Calculated properties

compound; symmetry; case; theory; remark; result; measured
VPt; P4/mmm; (110) surface, 17.0 Å film; HSE06; doubtful: it includes the strain energy of another functional's geometry; specific surface energy 2.99 J m-2; -
HfNbCSn; -; (10-10) film, about 8 Å thick, with Pb for the outermost Sn; r2SCAN; -; E_vac − E_F 3.75 eV; -
Ir6WMn; P-6m2, #187; -; HSE06; not the ground state; incompressibility 341 GPa; -
RbSbO2(001) slab; C2/c, #15; 7.0 Å film; PBEsol; -; conduction band minimum below the vacuum level 2.26 eV; -
Nb2BaO6; Pbam, #55; -; DD-RSH-CAM; -; "theoretical largest gap near E_F 5.157 eV; theoretical occupied-unoccupied gap 5.157 eV"; Nb2BaO6 (C2221): band gap = 3.77 eV (powder, diffuse reflectance)
CdGeBr4; C2/m, #12; -; N12; doubtful; "average high-frequency dielectric constant 4.817; static refractive index n(0) averaged over directions 2.195"; -
Nb2CN(110) slab; Cmc21, #36; 4.1 Å film; LDA; -; near-Fermi-level density of states (DOS, window half-width ≈ 0.2 eV) 0.698 states/eV per atom; -
Y3NdS6; P21/m, #11; -; SOGGA; -; maximum local spin moment 2.898 μB; -
Ti2CuO5; C2/c, #15; neutral vacant O site (VO) (3-fold site), 32-atom cell; r2SCAN; doubtful: the moment doesn't fit the electron count, so bands are partly filled on this k-mesh; "total spin moment m_s of the cell 0.644 μB; maximum local spin moment 0.497 μB"; -
GaCu3Ca2; P63/mmc, #194; -; PBEsol; -; near-Fermi-level density of states (DOS, window half-width ≈ 0.4 eV) 0.470 states/eV per atom; -
Pt2Rh2TiScMg2; P-42m, #111; -; SCAN; -; near-Fermi-level density of states (DOS, window half-width ≈ 0.4 eV) 0.477 states/eV per atom; -
SnPdTi6; Pm-3, #200; neutral antisite Ti on the Sn sublattice (TiSn), 32-atom cell, from the pure elements; HSE06; doubtful: it includes the strain energy of another functional's geometry; formation energy E_f 2.42 eV; -
H8CdCuO4Cl4; P-1; neutral O vacancy (3-fold site), 36-atom cell, from the pure elements; vdW-DF-cx; doubtful: it includes the strain energy of another functional's geometry; formation energy E_f 4.01 eV; -
AlTa3C2 MAX phase; -; Ge substituting for C (GeC), 1 in 16; TM; -; near-Fermi-level density of states (DOS, window half-width ≈ 0.4 eV) 0.220 states/eV per atom; -
AgAlTe2; I-42d; As substituting for Al, 1 in 8; r2SCAN; -; "a-axis length 6.420 Å; cell length c 12.10 Å; avg. dopant–NN distance (4 neighbors) 2.795 Å; change in average atomic volume 1.258 %"; -
AgAlO2; I-42d; -; HSE06; -; volume 12.7 Å³ per atom; AgAlO2 (P63/mmc): volume = 11.09 Å³/atom (diffraction)
ZnNiCoZr; F-43m, #216; -; r2SCAN+rVV10; -; enthalpy of formation -0.27 eV atom⁻¹; -
Y3LuS4Te2; C2; -; r2SCAN; -; conduction-band effective mass 0.41 m_0; -
Ga5Hf2(100) slab; P4/mbm, #127; 14.0 Å film; MACE-MPA-0 (machine-learned potential); -; specific surface energy 1.30 J m-2; -
2H-MoS2; P63/mmc, #194; La substituting for Mo (LaMo), 1 in 8; rVV10; -; "a-axis length 3.337 Å; cell length c 12.26 Å; avg. dopant–NN distance (6 neighbors) 2.707 Å; change in average atomic volume 6.272 %"; -
In7P3As4; Imm2, #44; neutral As self-interstitial (As_i), 28-atom cell; HSE06; -; "theoretical largest gap near E_F 0.363 eV; theoretical occupied-unoccupied gap 0.000 eV"; -
Al6Cu3Ir(11-20) slab; P3m1, #156; 4.1 Å film; LDA; -; theoretical bandgap energy 0.00 eV; -
ScLu3C2F4; Cm, #8; -; RS-DDH; -; theoretical bandgap energy 2.14 eV; -
Au3Pd2Ca2(001) slab; C2/m, #12; 19.2 Å film; HSE06; -; E_vac − E_F 4.18 eV; -
Hg2Sn4S3Te3; Pm, #6; -; r2SCAN; -; enthalpy of formation -0.26 eV atom⁻¹; -
Pd2FeS2; Ibam, #72; -; r2SCAN; doubtful: it includes the strain energy of another functional's geometry; enthalpy of formation -0.27 eV atom⁻¹; -
Zn3Mg2Te5(100) slab; I-4m2, #119; 6.6 Å film; HSE06; -; theoretical bandgap energy 2.41 eV; -
AlIn3AsSb3; P3m1, #156; Zn substituting for Al (ZnAl), 1 in 4; PBEsol; -; substitutional energy 0.34 eV; -
SrMgAg; Fmmm; -; r2SCAN+rVV10; -; theoretical bandgap energy 0.00 eV; -
UO3(100) slab; P212121, #19; 5.2 Å film; HSE06; -; specific surface energy 0.37 J m-2; -
PtLuP; P-6m2, #187; -; r2SCAN+SOC; -; volume 18.1 Å³ per atom; -
Zn2CuTa; -; (110) surface slab, about 8 Å thick, with Au for the outermost Cu; rMS-RPBEl; -; E_vac − E_F 4.34 eV; -